Formula & Space group & System & Method & Remark & Result & measured \\
\hline
WO3 & P-421m & Nb substituting for W, 1 in 8 & DFT-PBE & - & length of lattice vector a 7.672 angstrom; c-axis lattice parameter 3.932 angstrom; mean distance between the dopant and its 6 nearest neighbours 1.992 angstrom; relative variation of the volume per atom 0.807 % & - \\
Sn$_2$Si$_3$Ge$_5$ & Imm2 & - & DFT-PBE & - & length of lattice vector a 4.130 angstrom; b lattice parameter 20.70 angstrom; c-axis lattice parameter 5.826 angstrom & - \\
NbMoO$_4$ & - & 2D form & DFT-PBEsol & - & length of lattice vector a 2.880 angstrom; mean nearest-neighbor separation 2.029 angstrom; thickness between the outermost atoms 2.378 angstrom; mean nearest-neighbour (NN) distance of molybdenum for a coordination number of 6 2.028 angstrom; mean nearest-neighbour (NN) distance of niobium for a coordination number of 6 2.056 angstrom & - \\
WSeS & C2/m & Sb substituting for Se (site 1 of 2), 1 in 8 & r2SCAN+D3(BJ) & - & length of lattice vector a 26.41 angstrom; b lattice parameter 3.236 angstrom; c-axis lattice parameter 5.600 angstrom; mean distance between the dopant and its 3 nearest neighbours 2.763 angstrom; relative variation of the volume per atom 1.456 % & - \\
W4SeS7 & Cm & P substituting for S (site 5 of 7), 14.3% P & PBE+D3(BJ) & - & length of lattice vector a 24.63 angstrom; b lattice parameter 3.181 angstrom; c-axis lattice parameter 5.507 angstrom; mean distance between the dopant and its 3 nearest neighbours 2.425 angstrom; relative variation of the volume per atom -1.083 % & - \\
PdIn & P4/mmm & mercury incorporated on the indium sublattice (HgIn), 25% Hg doping, +1% biaxial strain in the (001) plane & DFT-PBE & - & length of lattice vector a 3.339 angstrom; c-axis lattice parameter 3.256 angstrom; mean distance between the dopant and its 8 nearest neighbours 2.868 angstrom; relative variation of the volume per atom -0.070 % & - \\
cubic Mo$_4$GaSe$_8$ & - & - & DFT-PBEsol & - & length of lattice vector a 10.12 angstrom; volumetric mass density 6.957 g/cm3; mean nearest-neighbor separation 2.438 angstrom; shortest interatomic distance 2.411 angstrom & a = 10.161 Å (100 K, diffraction) \\
elemental silicon-II & - & gallium substitutional (GaSi), on 1 of 32 sublattice sites & DFT-PBEsol & - & length of lattice vector a 4.785 angstrom; c-axis lattice parameter 2.659 angstrom; relative variation of the volume per atom 0.848 % & - \\
In2GaAlN4 & P3m1 & - & DFT-PBE & - & length of lattice vector a 3.366 angstrom; c-axis lattice parameter 11.07 angstrom; volumetric mass density 5.845 g/cm3; mean nearest-neighbor separation 1.993 angstrom; shortest interatomic distance 1.878 angstrom & - \\
Ba2HfRuO6 & P4/mmm & - & DFT-r2SCAN & not the ground state & length of lattice vector a 4.093 angstrom; c-axis lattice parameter 8.187 angstrom & - \\
AlGaPAs & R3m & - & DFT-PBE & - & length of lattice vector a 3.979 angstrom; c-axis lattice parameter 19.44 angstrom; volumetric mass density 3.786 g/cm3; mean nearest-neighbor separation 2.409 angstrom; mean nearest-neighbour (NN) distance of aluminum for a coordination number of 4 2.433 angstrom; mean nearest-neighbour (NN) distance of gallium for a coordination number of 4 2.437 angstrom & - \\
HfSnO$_4$ & Cmmm & - & DFT-PBEsol & - & length of lattice vector a 6.774 angstrom; b lattice parameter 6.825 angstrom; c-axis lattice parameter 3.195 angstrom & - \\
Fe3Co & Pmma & Ni substituting for Co, 12.5% Ni & DFT-PBEsol & - & length of lattice vector a 3.961 angstrom; b lattice parameter 2.793 angstrom; c-axis lattice parameter 7.940 angstrom; mean distance between the dopant and its 8 nearest neighbours 2.442 angstrom; relative variation of the volume per atom 0.075 % & - \\
IrRh2Al3 & C2/m & - & DFT (LDA) & - & length of lattice vector a 4.185 angstrom; b lattice parameter 12.57 angstrom; c-axis lattice parameter 2.964 angstrom & - \\
PtNiSn$_2$ & Pnnm & - & DFT-PBE & - & length of lattice vector a 5.277 angstrom; b lattice parameter 7.072 angstrom; c-axis lattice parameter 4.148 angstrom; volumetric mass density 10.54 g/cm3; mean nearest-neighbor separation 2.655 angstrom; shortest interatomic distance 2.639 angstrom & - \\
TaNb$_2$N$_3$ & P$\bar{6}$m2 & titanium incorporated on the niobium sublattice (TiNb), on 1 of 8 sublattice sites & DFT-PBE & - & length of lattice vector a 2.953 angstrom; c-axis lattice parameter 8.616 angstrom; mean distance between the dopant and its 6 nearest neighbours 2.221 angstrom; relative variation of the volume per atom -0.855 % & - \\
CdZn$_3$O$_4$ & Cm & - & DFT-PBEsol & - & length of lattice vector a 12.19 angstrom; b lattice parameter 3.310 angstrom; c-axis lattice parameter 5.766 angstrom; volumetric mass density 6.010 g/cm3; mean nearest-neighbor separation 1.996 angstrom; lattice angle β of the conventional cell 117.7 ° & - \\
MnFeTi$_2$O$_6$ & R3 & copper incorporated on the manganese sublattice (CuMn), on 1 of 4 sublattice sites & DFT-PBEsol & - & length of lattice vector a 5.033 angstrom; c-axis lattice parameter 13.81 angstrom; mean distance between the dopant and its 6 nearest neighbours 2.181 angstrom; relative variation of the volume per atom -0.203 % & - \\
AlPO4 & I-4 & - & DFT-PBEsol & - & length of lattice vector a 5.022 angstrom; c-axis lattice parameter 7.427 angstrom; volumetric mass density 2.162 g/cm3; mean nearest-neighbor separation 1.579 angstrom; shortest interatomic distance 1.543 angstrom & AlPO4 (berlinite, P3121): density 2.618 g/cm³ (calculated from X-ray cell) \\
lead zirconate titanate 50/50 & Pmm2 & thallium incorporated on the lead sublattice (TlPb), on 1 of 8 sublattice sites & DFT-PBEsol & - & length of lattice vector a 4.003 angstrom; b lattice parameter 7.933 angstrom; c-axis lattice parameter 4.271 angstrom; mean distance between the dopant and its 8 nearest neighbours 2.747 angstrom; relative variation of the volume per atom -0.174 % & - \\
aluminum monophosphide & Imm2 & silicon incorporated on the phosphorus sublattice (SiP), -1% biaxial strain in the (110) plane, 1/16 doping & DFT-PBEsol & - & length of lattice vector a 3.830 angstrom; b lattice parameter 3.913 angstrom; c-axis lattice parameter 5.416 angstrom; mean distance between the dopant and its 4 nearest neighbours 2.404 angstrom; relative variation of the volume per atom 0.575 % & - \\
Li$_2$PdAl & F$\bar{4}$3m & germanium incorporated on the aluminum sublattice (GeAl), on 1 of 8 sublattice sites & DFT-PBE & - & length of lattice vector a 6.097 angstrom; mean distance between the dopant and its 8 nearest neighbours 2.607 angstrom; relative variation of the volume per atom -0.232 % & - \\
NaCl-type tin monoarsenide & - & antimony incorporated on the arsenic sublattice (SbAs), 3.7% Sb-doped & DFT-r2SCAN & - & length of lattice vector a 5.768 angstrom; mean distance between the dopant and its 6 nearest neighbours 2.980 angstrom; relative variation of the volume per atom 0.908 % & - \\
Pt$_3$PdSi$_4$ & Pm & - & DFT-PBEsol & - & length of lattice vector a 5.560 angstrom; b lattice parameter 3.579 angstrom; c-axis lattice parameter 5.956 angstrom; volumetric mass density 11.27 g/cm3; mean nearest-neighbor separation 2.423 angstrom; mean nearest-neighbour (NN) distance of palladium for a coordination number of 10 2.659 angstrom & - \\
Ga$_5$AlAs$_6$ & P3m1 & - & DFT-PBEsol & - & length of lattice vector a 4.010 angstrom; c-axis lattice parameter 19.82 angstrom & - \\
Sn2GeSiO8 & Cmmm & Sb substituting for Ge, 1 in 4 & DFT-r2SCAN & - & length of lattice vector a 6.409 angstrom; b lattice parameter 6.517 angstrom; c-axis lattice parameter 6.061 angstrom; mean distance between the dopant and its 6 nearest neighbours 2.041 angstrom; relative variation of the volume per atom 2.506 % & - \\
TaC & Immm & - & DFT-PBE & - & length of lattice vector a 3.165 angstrom; b lattice parameter 3.167 angstrom; c-axis lattice parameter 4.481 angstrom; volumetric mass density 14.27 g/cm3; mean nearest-neighbor separation 2.239 angstrom; mean nearest-neighbour (NN) distance of tantalum for a coordination number of 6 2.239 angstrom & TaC (cubic, Fm-3m): density 14.4 g/cm³ (theoretical) \\
HfTiS$_4$ & Pc & - & DFT-r2SCAN & - & length of lattice vector a 6.000 angstrom; b lattice parameter 6.191 angstrom; c-axis lattice parameter 6.241 angstrom; volumetric mass density 5.149 g/cm3; mean nearest-neighbor separation 2.457 angstrom; lattice angle β of the conventional cell 99.36 ° & - \\
SnSi$_5$C$_4$Ge$_2$ & P3m1 & boron incorporated on the carbon sublattice (BC) (site 4 of 4), on 1 of 12 sublattice sites & DFT-PBE & - & length of lattice vector a 3.404 angstrom; c-axis lattice parameter 17.57 angstrom; mean distance between the dopant and its 4 nearest neighbours 2.045 angstrom; relative variation of the volume per atom 1.133 % & - \\
SnPtS$_2$Se$_2$ & P2/m & - & r2SCAN+D3(BJ) & - & length of lattice vector a 5.747 angstrom; b lattice parameter 3.699 angstrom; c-axis lattice parameter 6.362 angstrom & - \\
Hf$_2$PtNiGe$_2$ & R3m & - & DFT-PBEsol & - & length of lattice vector a 4.215 angstrom; c-axis lattice parameter 20.66 angstrom; volumetric mass density 11.85 g/cm3; mean nearest-neighbor separation 2.533 angstrom; shortest interatomic distance 2.482 angstrom & - \\
In$_3$GaAlN$_5$ & R3m & - & DFT-PBE & - & length of lattice vector a 3.405 angstrom; c-axis lattice parameter 42.12 angstrom & - \\